Calculated properties

r2SCAN gives triclinic Al₈Be₇FeN₂₄Si₈ [P1] (remark: the magnetic order is undecided) a highest magnetic moment on any atom of 3.04 μB, a μ_0M of 0.11 T and an energy advantage of parallel spin alignment over the best alternative arrangement of -1 meV per magnetic atom.
HSE06 gives monoclinic Ca₈Mn₈O₃₂Si₇V [Cm] (remark: the magnetic order is undecided) a highest magnetic moment on any atom of 4.27 μB, a μ_0M of 0.02 T and an energy advantage of parallel spin alignment over the best alternative arrangement of -16 meV per magnetic atom.
r2SCAN+U gives La3Cu28NbO48 [P1] a highest magnetic moment on any atom of 0.86 μB and a μ_0M of 0.03 T.
r2SCAN predicts that tetragonal Fe₃Zn₂ [I4/mmm] has a highest magnetic moment on any atom of 2.86 μB, a μ_0M of 0.00 T, an absolute value of the spin polarization at E_F of 0.00 % and an energy advantage of parallel spin alignment over the best alternative arrangement of -42 meV per magnetic atom.
r2SCAN predicts that cubic FeHf [Pm3̄m] has a highest magnetic moment on any atom of 0.92 μB, a μ_0M of 0.00 T, an absolute value of the spin polarization at E_F of 0.00 % and an energy advantage of parallel spin alignment over the best alternative arrangement of -14 meV per magnetic atom.
r2SCAN predicts that perovskite MnO₃Tm (remark: 4f moments left out) has a highest magnetic moment on any atom of 3.17 μB, a μ_0M of 0.00 T and an energy advantage of parallel spin alignment over the best alternative arrangement of -7 meV per magnetic atom. In the lab, it shows an ordered moment of 3.75 μB (for Mn, at 2 K, by neutron diffraction, on a powder).
r2SCAN+U gives tetragonal CrFeO₆Te [P4₂nm] a highest magnetic moment on any atom of 4.01 μB, a μ_0M of 0.24 T and an energy advantage of parallel spin alignment over the best alternative arrangement of -44 meV per magnetic atom.
r2SCAN+U predicts that monoclinic CoNa₄O₃ [Cc] has a highest magnetic moment on any atom of 2.38 μB, a μ_0M of 0.00 T and an energy advantage of parallel spin alignment over the best alternative arrangement of -3 meV per magnetic atom.
r2SCAN+rVV10 gives GdSbI6 [C2] (remark: the magnetic order is undecided) a highest magnetic moment on any atom of 7.01 μB, a μ_0M of 0.24 T and an energy advantage of parallel spin alignment over the best alternative arrangement of 0.0 meV per magnetic atom.
r2SCAN gives Rb2CuF5 [Pnma] a highest magnetic moment on any atom of 1.15 μB, a μ_0M of 0.00 T and an energy advantage of parallel spin alignment over the best alternative arrangement of -92 meV per magnetic atom.
r2SCAN gives tetragonal Ni₃Pt₄Zn [I4/mmm] a highest magnetic moment on any atom of 1.01 μB, a μ_0M of 0.41 T, an absolute value of the spin polarization at E_F of 52 % and an energy advantage of parallel spin alignment over the best alternative arrangement of 17 meV per magnetic atom.
r2SCAN+U+rVV10 predicts that triclinic Cr₈F₄₈Mg₃Sr [P1̄] (remark: the magnetic order is undecided) has a highest magnetic moment on any atom of 0.84 μB, a μ_0M of 0.13 T and an energy advantage of parallel spin alignment over the best alternative arrangement of 1 meV per magnetic atom.